- MoW4 (R-3m): rev-vdW-DF2 density of states N(E) averaged over approximately E_F ± 0.2 eV 0.507 states/eV per atom
- FeTaO4 (F222): HSE06 highest spin magnetic moment among all atomic sites 4.156 Bohr magnetons; vs experimental value: FeTaO4 (P42/mnm): ordered moment 2.96 μB (for Fe, 77 K)
- Ba2O6TiZr (Pmm2), +3% biaxial strain parallel to (001): WC average volume per atom 14.4 Å^3/atom
- MoW (Cmmm), [001] axis strained uniaxially by -0.8%: PET-OMat-S (machine-learned potential) (remark: without LO-TO splitting) ω_max(Γ) 245 cm⁻¹
- Hf2S2Se4Zr, two-dimensional (2D) nanosheet, uniaxially strained in-plane by +2.25%, normal to a shortest lattice vector, remaining dimensions unchanged: HSE06@PBE computed energy gap 1.75 eV
- BrCu2KP (I4mm), under an applied pressure of 2 GPa: PBE computed energy gap 0.00 eV
- orthorhombic Se2Si (Ibam): rev-vdW-DF2 (remark: without LO-TO splitting) ω_max(Γ) 484 cm⁻¹; vs experimental value: highest zone-centre phonon 515 cm⁻¹ (bulk chain structure of edge-sharing tetrahedra, Raman)
- FeO3Sb (R3c): PET-OMat-S (machine-learned potential) (remark: not the ground state) wavenumber of the lowest-lying optical phonon at the Brillouin zone centre (negative if imaginary) 51.35 cm⁻¹
- Ge2CO6 (C2), +1.6% biaxial strain in the (001) plane, other dimensions held: PBEsol mean distance to the closest neighbouring atom 1.551 Å, minimum first-shell coordination distance d_min of C 1.397 Å, distance from C to its farthest first-shell neighbor 1.401 Å
- β-HNaO4S: r2SCAN average electron effective mass 0.55 m0
- BiAlS3 (R3c), at 0.5 GPa: PBEsol average volume per atom 20.8 Å^3/atom
- Ta2MoC3 (C2/m), +1.5% uniaxial strain along [001]: r2SCAN average volume per atom 11.0 Å^3/atom
- O6ReW (Fm-3m): PBE density of states N(E) averaged over approximately E_F ± 0.4 eV 0.158 states/eV per atom
- Cd6S4SeTe (P3m1): PBE formation energy -0.58 eV atom⁻¹
- Al4Ga3P7 (R3m), R3m-type order, 14% pairs of dissimilar atoms: GFN1-xTB (tight binding) average volume per atom 21.9 Å^3/atom
- Al2FeLa3O9 (P4/mmm), [001] axis strained uniaxially by -3%: PBE average volume per atom 11.0 Å^3/atom
- PtS2Se2Zr (C2/m), +0.5% biaxial strain parallel to (100): PBE+D3(BJ) distance from Se to its farthest first-shell neighbor 2.690 Å, ε_zz (z normal to the (100) plane) -0.534 %
- Br8Ca3Sn (P3m1): rev-vdW-DF2 computed direct gap E_g,dir 2.476 eV
- Pb2Pt (P-3m1), constrained to the PtSb2 lattice: r²SCAN+rVV10 density of states N(E) averaged over approximately E_F ± 0.2 eV 0.445 states/eV per atom, Fermi velocity averaged over the Fermi surface 11.93 10⁵ m/s
- alpha-PbO (P4/nmm), -0.5% biaxial strain in the (001) plane: LDA wavenumber of the lowest-lying optical phonon at the Brillouin zone centre (negative if imaginary) 91.18 cm⁻¹
- AlAs4B3 (Imm2): PBE+D3 computed direct gap E_g,dir 0.789 eV
- Co8MoTi3 (R3m): revPBE density of states N(E) averaged over approximately E_F ± 0.4 eV 1.509 states/eV per atom
- CsCl-type AlRh: SevenNet-l3i5 (machine-learned potential) Hill shear modulus 48.39 GPa, isotropic Young's modulus in the Voigt–Reuss–Hill (VRH) scheme 134.3 GPa, elastic constant C11 224.3 GPa, elastic constant C12 187.2 GPa, elastic constant C44 89.93 GPa, VRH Poisson's ratio 0.388
- Te (Pm-3m), under +1.12% shear between [100] and [001]: revPBE density of states N(E) averaged over approximately E_F ± 0.2 eV 0.538 states/eV per atom, Fermi velocity averaged over the Fermi surface 16.12 10⁵ m/s
- NaMgHBr2 (Pmmm): HSE06@PBE computed direct gap E_g,dir 5.058 eV
- AlAs3Ga2 (Imm2), +1.5% biaxial strain parallel to (001): GLLB-SC computed direct gap E_g,dir 1.428 eV
- O4ScTa (P-4m2): PBE computed energy gap 2.57 eV
- O6SnSr2Zr (P4/mmm): r2SCAN (remark: doubtful) average electron effective mass 0.38 m0
- AlGa2Sb3 (I-4m2): MACE-MPA-0 (machine-learned potential) average volume per atom 29.8 Å^3/atom
- MoS4W, two-dimensional (2D) nanosheet: PBEsol E_vac − E_CBM 4.01 eV
- cubic BaCl2, [001] axis strained uniaxially by +0.5%: GW (G0W0@PBE) computed direct gap E_g,dir 7.952 eV
- HfO6Sr2Zr (I4/m): r2SCAN computed energy gap 4.45 eV